formula & symmetry & system & functional & remark & result & observed \\
\hline
Al$_2$GaP$_2$As & P3m1 & +3% isotropic strain within the (10$\bar{1}$0) plane & GGA-PBEsol & - & calculated bandgap energy 0.87 eV & - \\
GaInO$_3$ & R32 & uniaxial strain ε = -1.5% along [0001] & GGA-PBEsol & doubtful & directional harmonic mean hole mass ⟨1/m$_h$*⟩⁻¹ 2.572 m0 & - \\
CdPb$_5$O$_6$ & - & atomically thin sheet, uniaxial ΔL/L$_0$ = -0.5% along the in-plane direction orthogonal to a shortest lattice vector & PW91 & doubtful & VBM depth below vacuum 4.62 eV & - \\
VFe$_2$Al & Fm$\bar{3}$m & -4.5% [001] uniaxial strain, lateral dimensions fixed & r²SCAN & doubtful: the gap is so narrow that the bands may be crossed or inverted & calculated smallest direct gap 0.304 eV & - \\
GaBNAs & R3m & - & GGA-PBEsol & - & formation energy from the elements -0.32 eV/atom & - \\
SnSSe & C2/m & +0.5% uniaxial strain along [010] & r2SCAN+rVV10 & doubtful & directional harmonic mean hole mass ⟨1/m$_h$*⟩⁻¹ 0.737 m0 & - \\
rutile WO$_2$ & - & - & GGA-PBEsol & - & elastic stiffness coefficient c$_{33}$ 542.8 GPa; elastic stiffness coefficient c$_{44}$ 156.0 GPa; Poisson's ratio (Voigt–Reuss–Hill average) 0.284 & - \\
In2TeSe & - & sheet & HSEsol & - & calculated bandgap energy 1.84 eV & - \\
Ga$_5$AlAs$_6$ & P3m1 & +1.2% isotropic strain within the (0001) plane & HSE06@PBE & - & calculated bandgap energy 1.12 eV & - \\
ordered Sn$_{0.5}$Si$_{0.5}$C & P$\bar{4}$m2 & +2.4% isotropic strain within the (001) plane & PBE0 & - & calculated smallest direct gap 3.438 eV & - \\
Au$_2$In$_3$Sb & R3m & - & PET-OMat-S (machine-learned potential) & - & formation energy from the elements -0.17 eV/atom & - \\
NaLiSc$_2$Te$_4$ & P4/mmm & - & GGA-PBE & - & formation energy from the elements -1.04 eV/atom & - \\
Si$_4$Ge$_3$C & P$\bar{4}$3m & - & LDA & doubtful & density of states N(E) averaged over approximately E$_F$ ± 0.2 eV 0.058 states/eV per atom & - \\
Ag$_3$Cu$_3$Sn$_2$ & Amm2 & - & GGA-PBEsol & - & density of states N(E) averaged over approximately E$_F$ ± 0.2 eV 0.265 states/eV per atom & - \\
InGa4AlP6 & R3 & -1% biaxial strain in the (0001) plane & GGA-PBEsol & - & calculated smallest direct gap 1.367 eV & - \\
Ta$_2$O$_5$ & I4/mmm & - & LDA & doubtful: it includes the strain energy of another functional's geometry & formation energy from the elements -2.95 eV/atom & Ta2O5 (phase not stated): formation enthalpy = -489 kcal/mol (298 K) \\
Zr$_3$GeO$_8$ & Pmmm & - & r²SCAN & - & formation energy from the elements -3.18 eV/atom & - \\
Ba$_2$SnTiO$_6$ & P4/mmm & uniaxial strain ε = +3% along [100] & HSE & - & calculated smallest direct gap 3.122 eV & - \\
hexagonal close-packed Ru & - & +0.75% isotropic strain within the (0001) plane & PET-MAD-S 1.6 (machine-learned potential) & - & volume 13.7 A^3/atom & unstrained Ru (P63/mmc): volume = 13.55 Å³/atom (diffraction) \\
MoSeTe & P$\bar{3}$m1 & - & rev-vdW-DF2 & - & volume 22.9 A^3/atom & - \\
MoCu$_5$ & R$\bar{3}$c & +1.5% isotropic strain within the (0001) plane & PET-MAD-S 1.6 (machine-learned potential) & - & energy relative to the unstrained structure 5.668 meV atom⁻¹; mean in-plane stress σ$_∥$ (positive = tensile) 4.824 GPa & - \\
Sr$_2$OsH$_6$ & Fm$\bar{3}$m & - & GGA-PBEsol & - & volume 12.0 A^3/atom & - \\
YLuGa$_2$O$_6$ & I$\bar{4}$2m & P = 5 GPa & GGA-PBE & - & volume 10.8 A^3/atom & - \\
BaCaHfTiO$_6$ & I$\bar{4}$ & - & GLLB-SC & doubtful & directional harmonic mean hole mass ⟨1/m$_h$*⟩⁻¹ 1.559 m0 & - \\
Hf$_2$ZrSiO$_8$ & Amm2 & with the lattice vectors of Hf$_2$ZrTiO$_8$ & GGA-PBEsol & - & directional harmonic mean hole mass ⟨1/m$_h$*⟩⁻¹ 2.683 m0 & - \\
SbBP2 & P3m1 & - & revPBE & - & volume 21.4 A^3/atom & - \\
MoReSe$_4$ & - & atomically thin sheet & GGA-PBE & - & work function 4.24 eV & - \\
Ag3Sn & P-6m2 & - & PBE+D3 & - & density of states N(E) averaged over approximately E$_F$ ± 0.2 eV 0.272 states/eV per atom; Fermi velocity averaged over the Fermi surface 12.69 10⁵ m/s & - \\
stannite Cu$_2$ZnSnSe$_4$ & - & P = 4 GPa & PET-OMat-S (machine-learned potential) & - & volume 22.4 A^3/atom & Cu2ZnSnSe4 (I-42m) at ambient pressure: volume = 22.93 Å³/atom (diffraction) \\
CuAl & Pm$\bar{3}$m & - & MACE-MPA-0 (machine-learned potential) & without LO-TO splitting & highest Γ-point phonon frequency 224 cm⁻¹ & - \\
TaWO4 & P-6m2 & +0.75% biaxial strain in the (0001) plane & GGA-PBEsol & - & density of states N(E) averaged over approximately E$_F$ ± 0.2 eV 0.484 states/eV per atom & - \\
GeNb3C3Sn & Pmm2 & - & rSCAN & - & density of states N(E) averaged over approximately E$_F$ ± 0.2 eV 0.375 states/eV per atom & - \\